First-principles data

compound, space group, experiment, method, result
Mg(BC4N4)2·6H2O, P-1, -, r2SCAN+rVV10, "electrons per atom (filled shells, N 2p) 3.5; band centre from the valence band top (filled shells, N 2p) -1.74 eV; electrons per atom (filled shells, H 1s) 0.4; band centre from the valence band top (filled shells, H 1s) -5.93 eV"
Ni4Al3Si, P4/mmm, -, r2SCAN, absorption of a small sphere in water (400 to 700 nm) 18 μm²/μm³; absorption of a small sphere in water (700 to 1350 nm) 10 μm²/μm³
Dy2Al3Si2, C2/m, -, r2SCAN, reflectance (450 nm) 58 %; reflectance (550 nm) 57 %; reflectance (633 nm) 56 %; reflectance (650 nm) 56 %
C9H13ClN2O5, P-1, -, r2SCAN+rVV10, electron mass (at 9° from a) 8.1 m_e; electron mass (at 10° from the normal to the ac plane) 21 m_e
Ruddlesden–Popper Sr3Ti2O7, -, "band gap = 3.44 eV (powder, 295 K, diffuse reflectance)", GW (G0W0 from r2SCAN), calculated band gap 3.8 eV
Mg6Zn2In, Immm, -, r2SCAN, mean Bader charge (Mg) 1.33 e; mean Bader charge (Zn) -2.53 e; mean Bader charge (In) -2.94 e
Rb3Np3TiS8, R-3m, -, r2SCAN+rVV10, nearest neighbours (Ti–S) 2.53 Å; nearest neighbours (Np–S) 2.77 Å; nearest neighbours (Rb–S) 3.28 Å
NiIr4Ga3, I4/mmm, -, r2SCAN, volume 14 Å³/atom
TlPSeS2, Immm, -, r2SCAN+rVV10, "electrons per atom (filled shells, S 3p) 4.5; band centre from the valence band top (filled shells, S 3p) -2.12 eV"
iodargyrite (AgI), -, "Debye temperature = 116 K (β, single crystal); AgI (phase not stated): longitudinal speed of sound = 2.29 km/s (298 K), transverse speed of sound = 0.88 km/s (298 K)", r2SCAN+rVV10, bulk over shear modulus 8.04; longitudinal sound speed 2.58 km/s; transverse sound speed 0.84 km/s; mean sound speed 0.96 km/s; Debye temperature 88 K; minimum lattice thermal conductivity 0.22 W/(m K)
LaPd2In2, P2_1/m, -, r2SCAN, width of hyperbolic range 0.00 eV; mean interband ε2 from 800 to 2500 nm 40
La3Co2Ga3, C2/m, -, r2SCAN, absorption of a small sphere in water (400 to 700 nm) 14 μm²/μm³; absorption of a small sphere in water (700 to 1350 nm) 5.0 μm²/μm³
MoNi3Pt, P-1, -, r2SCAN, formation energy 0.0 eV/atom
CrCo7, Fm-3m, -, r2SCAN + SOC, "orbital moments (spins along a, Cr) -0.002 μB"
NiCmO3, Pnma, -, r2SCAN+U, "electrons per atom (filled shells, Ni 3d) 8.1; band centre from the Fermi level (filled shells, Ni 3d) -3.76 eV; electrons per atom (filled shells, Cm 6d) 1.2; band centre from the Fermi level (filled shells, Cm 6d) -3.61 eV; electrons per atom (filled shells, Cm 5f) 7.1; band centre from the Fermi level (filled shells, Cm 5f) -1.21 eV"
TlCeCu2Cl8, Cmmm, -, r2SCAN+U, "electrons per atom (filled shells, Cu 3d) 9.5; band centre from the valence band top (filled shells, Cu 3d) -1.42 eV; electrons per atom (filled shells, Cl 3p) 5.4; band centre from the valence band top (filled shells, Cl 3p) -2.45 eV"
Hg3SnSe2F6, P-3m1, -, r2SCAN+rVV10, nearest neighbours (Sn–F) 1.97 Å; nearest neighbours (Hg–Se) 2.49 Å
Cu2MgSnTe4, I-42m, -, r2SCAN + SOC, valence split off energy 0.48 eV; valence spin splitting 10 meV; valence spin splitting coefficient α 0.25 eV Å; conduction spin splitting 2 meV; conduction spin splitting coefficient α 0.31 eV Å
UMn4Al8, I4/mmm, -, r2SCAN, reflectance (450 nm) 48 %; reflectance (550 nm) 51 %; reflectance (633 nm) 54 %; reflectance (650 nm) 55 %
CaLa3VO8, Cmcm, -, r2SCAN, electron mass (along a) 2.6 m_e; electron mass (along c) 6.3 m_e
PtZnIn4, P4/mmm, -, r2SCAN, interband ε2 (0.5 eV) 50; interband ε2 (0.75 eV) 40; interband ε2 (1 eV) 38; interband ε2 (1.25 eV) 31; interband ε2 (1.5 eV) 25; interband ε2 (2 eV) 24
Cs5I4Cl, Immm, -, r2SCAN+rVV10, electron density of states mass 0.37 m_e; effective density of conduction states at 300 K 5.7e+18 per cm³; distance to the next conduction band 0.41 eV; hole mass 2.5 m_e; hole density of states mass 6.1 m_e; effective density of valence states at 300 K 3.8e+20 per cm³
Rh3PdSi2, Pmc2_1, -, r2SCAN, interband ε2 (3 eV) 12; interband ε2 (5 eV) 7.6
Ba2In6Ga3, P-62m, -, r2SCAN, formation energy -0.4 eV/atom
NaLi2PdF8, P2/m, -, r2SCAN, mean Bader charge (Na) 0.91 e; mean Bader charge (Li) 0.92 e; mean Bader charge (Pd) 1.92 e; mean Bader charge (F) -0.59 e
Li2Fe3PtO8, R-3m, -, r2SCAN+U, interband ε2 (0.5 eV) 8.6; interband ε2 (0.75 eV) 3.3; interband ε2 (1 eV) 2.1; interband ε2 (1.25 eV) 0.86; interband ε2 (1.5 eV) 0.44; interband ε2 (2 eV) 1.1
C12H9BrCl3NO, P-1, -, r2SCAN+rVV10, formation energy -0.1 eV/atom
C7H5Cl2NO2, P2_12_12_1, -, r2SCAN+rVV10, electron effective mass 8.60 m_e
Rh2PtInB, P4/mmm, -, r2SCAN, reflectance (450 nm) 54 %; reflectance (550 nm) 61 %; reflectance (633 nm) 59 %; reflectance (650 nm) 58 %
YCr2B6, Immm, -, r2SCAN, elastic constant (C11) 429 GPa; elastic constant (C12) 73.7 GPa; elastic constant (C13) 72.7 GPa; elastic constant (C22) 352 GPa; elastic constant (C23) 152 GPa; elastic constant (C33) 486 GPa
Au4Zn5, I4/mmm, -, r2SCAN, permittivity at 633 nm (ε1) -23; permittivity at 633 nm (ε2) 16
PbGaBrCl4, C2/m, -, r2SCAN+rVV10, mean Bader basin volume (Pb) 25.2 Å³; mean Bader basin volume (Ga) 11.0 Å³; mean Bader basin volume (Br) 40.5 Å³; mean Bader basin volume (Cl) 34.1 Å³